Calculated properties

crystal, space group, system, measured, functional, remark, result
"GaAs + 40% GaP (dopant: C at 10^17.9/cm³, growth conditions: 1000 °C and anion share 0.3)", -, -, -, VASP (PBEsol with hybrid band edges), "in holes, at the solubility limit", log10 of the doping limit per cm³ 15.40
MoO2Cl2, "P2_1, No. 4", -, -, r2SCAN+D4, -, volume 22.0 Å³/atom
CsCu2AuS2, C2/m, -, -, HSE06, -, calculated least direct gap 2.86 eV
Hf3WC4, Cmmm, -, -, r2SCAN, -, net magnetic moment 0.00 μB/atom
RbPbF3, R3c, -, -, r2SCAN, -, calculated least direct gap 4.90 eV
AgAuO2 (100), "C2/m, No. 12", -, -, r2SCAN+rVV10, -, ionization energy 5.66 eV
Tm6ReO12, R-3, -, -, r2SCAN, 4f moments left out; the magnetic order is undecided, net magnetic moment 0.05 μB/atom
AcPt3Al2, "P6/mmm, No. 191", -, -, PBE, -, net magnetic moment 0.00 μB/atom
La3SnS, "Pm-3m, No. 221", -, -, r2SCAN+rVV10, -, volume 32.4 Å³/atom
"Si: silicon with 1 C and 2 Si added, structure 416a2b", -, -, -, r2SCAN, -, energy from the start -0.51 eV
NbCd3, Pm-3m, -, volume = 18.72 Å³/atom (diffraction), PBEsol, -, volume 18.9 Å³/atom
KNaPo2, P63/mmc, -, -, r2SCAN+rVV10, -, net magnetic moment 0.00 μB/atom
KBiIr2O6, "R-3, No. 148", -, -, r2SCAN, -, volume 17.2 Å³/atom
Pt/GaAs(110) interface with an interlayer of 3 atomic layers of Si, -, -, -, PBEsol, -, log10 of the density of mid-gap states 13.25 per eV and cm²; work of separation 2.62 J/m²
La3Al (211), "Pm-3m, No. 221", -, -, r2SCAN+rVV10, -, work function 2.94 eV
+1.5% strained Pd3Sn/Rh(111) surface at 170 °C, -, -, -, RPBE harmonic vibrations, -, M-CO stretch of atop CO 399 cm⁻¹
LiPdH (100), "P4/mmm, No. 123", -, -, r2SCAN, -, work function 2.96 eV
LiIrSe2, "P3m1, No. 156", -, -, HSE06, -, calculated least direct gap 2.10 eV
CsCl-type LuPd (211), -, -, -, PBE, -, surface energy 1.20 J/m2
RaNiSi, C2/m, "(100) surface, no spin", -, r2SCAN, -, surface energy 0.55 J/m2
Ru5Ir3B4, "P-6m2, No. 187", -, -, r2SCAN, -, calculated band gap 0.00 eV
silicon doped with 10^20.55 boron atoms/cm³ and 10^20.3 tin atoms/cm³ at a growth temperature of 1200 °C, -, -, -, VASP (PBEsol with hybrid band edges), -, log10 of the holes per cm³ 20.55; supersaturation 0.364 eV
"Ge: the Ge(001) surface with 3 O and 2 H added, structure 2e780b", -, -, -, our DFT code (PBEsol), -, energy from the start 0.53 eV
"WS2 incorporating 20% MoS2 and 10^20.56 tantalum atoms per cm³, grown at 1100 °C with anion share 0.6 under a hydrogen pressure of 10^−4 bar and subsequently heat-treated at 675 °C", -, -, -, VASP (PBEsol with hybrid band edges), "hydrogen from H2 or its compound with the anion, whichever gives it the lower chemical potential; in holes, at the solubility limit", log10 of the doping limit per cm³ 20.58